Computed values

PET-MAD-S 1.6 (machine-learned potential) run on half-Heusler HfNiSn (F-43m) finished: lowest q = 0 optical phonon frequency ν_opt (minus sign if imaginary) = 169.9 cm^-1, lattice thermal conductivity (κxx + κyy + κzz)/3 at 300 K = 17.80 W/mK, average lattice thermal conductivity of the isotopically pure crystal at 300 K = 18.32 W/mK; vs lab value: thermal conductivity 7 W/(m K) (half-Heusler, MgAgAs type, 298 K)
LAK run on SnGe4Pb (I-4m2, no. 119) finished: electronic DOS in a window of about ±0.2 eV centered on the Fermi energy = 0.064 states/eV per atom
PBE0@PBE run on Be3ZnSe4 (P-43m, no. 215) finished: calculated band gap = 4.2 eV
GGA-PBEsol run on HfIr3 (Pm-3m, no. 221), +2.4% biaxial strain in the (001) plane finished: mass per unit volume = 20.28 g/cc, average nearest-neighbor distance = 2.776 Å, smallest first-neighbour distance of iridium = 2.776 Å, first-shell Ir bond distance (max.) = 2.841 Å, strain along the (001) plane normal = -2.349 %
GGA-PBE run on rock-salt SnTe (Fm-3m) finished: atomic volume = 33 Å^3/atom; vs lab value: volume 31.11 Å³/atom (diffraction)
AM05 run on D022 TaAl3 (I4/mmm, no. 139), at 9 GPa finished: electronic DOS in a window of about ±0.2 eV centered on the Fermi energy = 0.141 states/eV per atom
GGA-PBEsol run on cubic ReO3, -2.4% biaxial strain in the (001) plane (remark: doubtful) finished: electronic DOS in a window of about ±0.2 eV centered on the Fermi energy = 0.203 states/eV per atom
optB88-vdW run on B1 ScAs finished: atomic volume = 21 Å^3/atom; vs lab value: volume 20.39 Å³/atom (diffraction)